Compound	Symmetry	Case	Functional	Remark	Result	observed
monoclinic Ag2 In2 S1 Se3	C2	-2.25% uniaxial strain along [100]	PET-MAD-S 1.6 (machine-learned potential)	-	volume 26.7 Å³/atom	-
tetragonal Ag1 Cu1 Li1 S2	I-4m2	-	DFT (LDA)	-	volume 15.1 Å³/atom	-
sulvanite-type Cu3NbS4	P-43m	-	MACE-MPA-0 (machine-learned potential)	-	volume 21.4 Å³/atom	volume = 20.80 Å³/atom (294 K, diffraction)
hexagonal Cu1 Ni1	P-6m2	at 7.5 GPa	DFT-r2SCAN	doubtful	magnetic moment 0.14 μB/atom	-
tetragonal Pd	I4/mmm	-	DFT-PBEsol	-	density 11.99 g/cm³; mean distance to the nearest neighbour 2.685 Å; lattice constant a 3.226 Å; lattice constant c 2.831 Å; shortest distance from Pd to another atom 2.685 Å	Pd (Fm-3m): density = 12 g/cm³ (at STP)
LiGaC	P63/mmc	-	MACE-MPA-0 (machine-learned potential)	-	volume 12.9 Å³/atom	-
orthorhombic Re1 S8 V3	Pmm2	-	PBE+D3(BJ)	-	magnetic moment 0.12 μB/atom	-
tetragonal As1 Mn1 Na1	P4/nmm	+1.2% biaxial strain in the (110) plane	TASK	-	magnetic moment 0.00 μB/atom	-
tetragonal Ag1 F6 Pd1 Rb2	I4/mmm	-	DFT-PBEsol	-	lattice constant a 6.111 Å; lattice constant c 8.673 Å; density 5.119 g/cm³; mean distance to the nearest neighbour 2.269 Å	-
GeSnO4	F-43m	-	DFT-PBEsol	-	electron effective mass 0.29 m_e	-
tetragonal Mn1 Ni6 Pd1	P4/mmm	-	DFT-PBEsol	-	formation energy -0.01 eV/atom	-
W2Se3Te	P3m1	+0.5% biaxial strain in the (0001) plane	optB88-vdW	-	hole mass (harmonic mean over directions) 0.993 m_e; energy relative to the unstrained cell 0.661 meV/atom; mean in-plane stress, positive in tension 0.937 GPa	-
rhombohedral Mg1 O6 Sn2 Zn1	R3	+3% biaxial strain in the (11-20) plane	rigid-ion Morse (force field)	-	volume 11.8 Å³/atom	-
TaZn2	Fd-3m	on the lattice of HfZn2	DFT-PBE	-	bulk modulus 93 GPa	-
TiAu3Al8	C222	-	EAM (force field)	-	volume 19.0 Å³/atom	-
orthorhombic Hf2 O8 Ti1 Zr1	Pmm2	+1% biaxial strain in the (001) plane	DFT-PBE	-	longest distance from Zr to its first shell of neighbours 2.113 Å; strain normal to the (001) plane -1.561 %	-
monoclinic Mo1 Se4 Sn1	P2/m	-	DFT (LDA)	-	lowest optical phonon at the zone centre (negative if imaginary) 18.40 cm⁻¹	-
orthorhombic Al12 Mo1 Nb1 Ti2	Pmmm	-	DFT-PBEsol	-	longest distance from Ti to its first shell of neighbours 2.854 Å	-
tetragonal Hf3 O8 Zr1	P-42m	+0.5% uniaxial strain along [001]	DFT-PBE	doubtful	hole mass (harmonic mean over directions) 1.287 m_e	-
Fe2Co2Pt	R3m	-	DFT-PBEsol	-	magnetic moment 1.80 μB/atom	-
GeSi5C5Sn	Pm	-	DFT-r2SCAN	doubtful: it includes the strain energy of another functional's geometry	formation energy 0.22 eV/atom	-
FeB-type LaSi	-	at 4 GPa	DFT-PBEsol	-	lattice constant a 8.220 Å; lattice constant b 3.891 Å; lattice constant c 5.894 Å; density 5.884 g/cm³; mean distance to the nearest neighbour 2.757 Å; shortest distance from La to its first shell of neighbours 3.064 Å	LaSi (Pnma): a = 8.38, b = 3.99, c = 6.02 Å (diffraction, on the paper's own axes); LaSi (orthorhombic, Pnma) at ambient pressure: density = 5.386 g/cm³ (X-ray density)
B2 TiCu	Pm-3m	started as CsCl type	DFT-PBE	-	volume 14.7 Å³/atom	TiCu (P4/mmm): volume = 14.08 Å³/atom (diffraction)
NaCu3O2	R-3m	-	DFT-PBEsol	doubtful	static dielectric constant 8.6	-